Formula & Space group & System & Theory & Result & measured \\
\hline
BiPdMg4 & C2/c & neutral vacant Mg site (4-fold site), supercell of 24 atoms & SG4 & density of states within about 0.4 eV of the Fermi level 0.364 states/eV per atom & - \\
Al2Ca6O & C2/m & neutral O interstitial, supercell of 36 atoms & HSE06 & density of states within about 0.4 eV of the Fermi level 0.525 states/eV per atom & - \\
Sn2Co3S2 & R-3m & - & WC & density of states within about 0.4 eV of the Fermi level 0.556 states/eV per atom; spin polarisation near the Fermi level 17.04 %; largest spin moment on one atom 0.344 μB & ordered moment = 0.33 μB (rhombohedral shandite, single crystal, for Co, 10 K, SQUID hysteresis loop) \\
MoV2Nb8 & C2/m & - & PBEsol & density of states within about 0.4 eV of the Fermi level 1.279 states/eV per atom & - \\
Ni7Fe5 & C2/m & - & PBEsol+SOC & density of states within about 0.4 eV of the Fermi level 1.023 states/eV per atom; largest spin moment on one atom 2.590 μB; largest orbital moment on one atom, in size 0.050 μB & - \\
La8RuIrPt2 & P2/m & - & vdW-DF2 & density of states within about 0.4 eV of the Fermi level 1.064 states/eV per atom & - \\
Pd6MnTi & P4/mmm & - & PBEsol & density of states within about 0.4 eV of the Fermi level 0.741 states/eV per atom; spin polarisation near the Fermi level 15.13 %; largest spin moment on one atom 3.844 μB & - \\
AlGaSb2 & C222 & - & PBEsol & density of states within about 0.4 eV of the Fermi level 0.363 states/eV per atom & - \\
Ga2CuIr2FeHf2 & P-4m2 & - & PBEsol & density of states within about 0.4 eV of the Fermi level 0.471 states/eV per atom; spin polarisation near the Fermi level 24.32 %; largest spin moment on one atom 0.563 μB & - \\
Pt & P63/mmc & (10-11) surface, 8.6 Å film & TM & density of states within about 0.4 eV of the Fermi level 1.322 states/eV per atom & - \\
AlCo2YC & Cmcm & Co-site Cu, substituted fraction x = 1/12 & HSE06 & density of states within about 0.4 eV of the Fermi level 0.319 states/eV per atom & - \\
C15 Co2Ta & - & - & PBEsol & density of states within about 0.4 eV of the Fermi level 1.397 states/eV per atom; spin polarisation near the Fermi level -10.33 %; largest spin moment on one atom 0.302 μB & - \\